First-principles data

- double perovskite strontium gallium tantalate (Fm-3m), +2% equibiaxial strain in (110): GGA-PBE volume 13.0 Å³ per atom [expt.: unstrained Sr2GaTaO6 (I4/m): volume = 12.27 Å³/atom (298 K, diffraction)]